Calculated properties

| Crystal | Symmetry | Case | Theory | Average volume per atom [Å³ per atom] | measured |
|---|---|---|---|---|---|
| wurtzite MgS | P63mc | - | DFT-LDA | 22.4 | MgS (Fm-3m): volume = 17.61 Å³/atom (diffraction) |
| cubic Na2Te | Fm-3m | [110] axis strained uniaxially by -0.8% | rev-vdW-DF2 | 31.8 | unstrained Na2Te (Fm-3m): volume = 32.60 Å³/atom (diffraction) |